Q: What does r²SCAN give for HgZr5Se4 (R3m)?
A: The E_form is -1.24 eV/atom.

Task: estimate the r²SCAN result for InCr3S6 (R-3).
Answer: E_form -0.96 eV/atom

As measured, Sb2Te3 (phase not stated) has a band gap of 0.3 eV (approximate value, p-type).
Q: What does HSE06 give for Sb2Te3 (C2/m)?
A: The calculated band gap E_g is 0.52 eV.

Q: What does r2SCAN+rVV10 give for (H3O)UO2(PO4) (P2_1/c)?
A: The density is 4.13 g cm⁻³, the E_hull (compound itself excluded from the hull) is 6 meV per atom and the cohesive energy per atom is 5.24 eV/atom.

Task: estimate the r²SCAN result for Eu3BN2Cl3 (C2).
Answer: maximum local moment m_max 6.71 μB, saturation magnetic polarisation J_s 1.20 T and min(E_non-FM) − E_FM 9 meV per magnetic atom

Task: estimate the PBE result for TaMnB (P-62m).
Answer: bulk modulus 289 GPa

Q: What does HSE06 give for NaAlGeSe4 (I-4)?
A: The calculated smallest direct band-gap energy E_g,dir is 3.00 eV.

In the lab, TlSbO3 (P6322) shows a volume of 17.40 Å³/atom (diffraction).
Q: What does rev-vdW-DF2 give for TlSbO3 (R-3)?
A: The V/N is 18.1 Å3/atom.

Task: estimate the r²SCAN result for CsRbTl2F4 (I4/mmm).
Answer: magnetic moment per atom 0.00 μ_B/atom

Task: estimate the HSE06 result for cubic rubidium hexaiodopalladate.
Answer: calculated band gap E_g 0.55 eV

Q: What does r²SCAN give for K2TlFe3O6 (P1)?
A: The maximum local moment m_max is 3.56 μB, the saturation magnetic polarisation J_s is 0.00 T and the min(E_non-FM) − E_FM is -372 meV per magnetic atom.

Task: estimate the r²SCAN result for Sr3CuO2F4 (P4/mmm).
Answer: magnetic moment per atom 0.00 μ_B/atom

Task: estimate the r2SCAN+rVV10 result for NaPd2AlO6 (C2/m).
Answer: bulk modulus 71 GPa

Task: estimate the r²SCAN result for ZrNi4Sb (F-43m).
Answer: modulus of rigidity (G) 59 GPa and Young's modulus 160 GPa

Task: estimate the PBE result for cesium tetrachloroaurate (CsAuCl4) (I4/mcm).
Answer: calculated smallest direct band-gap energy E_g,dir 1.72 eV

Q: What does r2SCAN+U give for FeRuF6 (R-3)?
A: The E_form is -2.23 eV/atom.

Task: estimate the r2SCAN+D4 result for niobium tetraiodide (NbI4) (C2/m).
Answer: magnetic moment per atom 0.00 μ_B/atom

Task: estimate the HSE06 result for ordered Cs0.5Na0.5H (P4/nmm).
Answer: calculated smallest direct band-gap energy E_g,dir 4.05 eV

Task: estimate the PBE result for cesium metaphosphate (CsPO3) (Cmc2_1).
Answer: density 3.36 g cm⁻³, E_hull (compound itself excluded from the hull) -142 meV per atom and cohesive energy per atom 4.96 eV/atom

As measured, LiAlSi (F-43m) has a volume of 17.38 Å³/atom (diffraction).
Task: estimate the r²SCAN result for LiAlSi (F-43m).
Answer: V/N 17.2 Å3/atom

Q: What does PBE give for filled skutterudite LaRh4P12?
A: The V/N is 15.8 Å3/atom.

Q: What does DD-r2SCANH with spin-orbit coupling give for calcium indium sulfide (CaIn2S4) (R-3m)?
A: The bandgap difference (lowest direct − fundamental, DD-r2SCANH) is 0.00 eV.

Task: estimate the r2SCAN+rVV10 result for SrHgF4 (I4_1/amd).
Answer: calculated band gap E_g 3.01 eV

Q: What does r²SCAN give for Li5PrO4 (C2/m) (remark: 4f moments left out)?
A: The magnetic moment per atom is 0.00 μ_B/atom.

Q: What does r²SCAN give for cubic double perovskite Sr2MgTeO6 (Fm-3m)?
A: The calculated smallest direct band-gap energy E_g,dir is 3.44 eV.

Q: What does PBE give for Ba2MnTeO6 (Fm-3m)?
A: The E_form is -1.99 eV/atom.

Q: What does r²SCAN give for Y2Be2O5 (Cc)?
A: The modulus of rigidity (G) is 87 GPa and the Young's modulus is 222 GPa.

Q: What does r²SCAN give for Ba4SnTeS4 (Pmn2_1)?
A: The density is 4.63 g cm⁻³ and the cohesive energy per atom is 4.53 eV/atom.

Q: What does r²SCAN give for Ti2MoIn (F-43m)?
A: The E_form is 0.01 eV/atom.

Q: What does PBEsol give for Th3B2C3 (P2/m)?
A: The E_form is -0.42 eV/atom.

Task: estimate the r2SCAN+rVV10 result for Pb2PtTeO6 (R3).
Answer: magnetic moment per atom 0.00 μ_B/atom

Q: What does r²SCAN give for MgSn2F6 (P-1)?
A: The modulus of rigidity (G) is 9.4 GPa and the Young's modulus is 22.9 GPa.